First-principles data

At the HSE06 with spin-orbit coupling level, CsCuCl2 (I4/mcm) shows a calculated Eg of 4.32 eV. At the GGA-PBE level, Cu2O (Pn-3m) shows a bulk modulus B of 112 GPa. As measured, Cu2O (Pn-3m) has a bulk modulus of 112 GPa (cuprite, simple cubic, quoted earlier experiment). At the GGA-PBE level, WC-type CrC shows a net spin moment of 0.00 μB per atom. According to r2SCAN+rVV10, Ru2Cl3F5 (C2) has an E_f of -1.41 eV/atom. At the r2SCAN+rVV10 level, ordered Ba0.5Sr0.5I2 (P2_12_12_1) shows a calculated minimum direct energy gap of 4.27 eV. At the r²SCAN level, ordered InSb0.25As0.75 (I-42m) shows an E_f of -0.34 eV/atom. According to r²SCAN, CaCr2O4 (Fd-3m) has a max. atomic moment of 2.46 μ_B, a net magnetization of 0.00 T and an energy gain of the FM state over the most stable alternative spin configuration of -1 meV per magnetic atom. Experimentally, CaCr2O4 (Pnma) has an ordered moment of 2.88 μB (for Cr, 1.5 K, neutron powder diffraction). According to GGA-PBE, Cs2TlCrCl6 (Fm-3m) has an E_f of -1.54 eV/atom.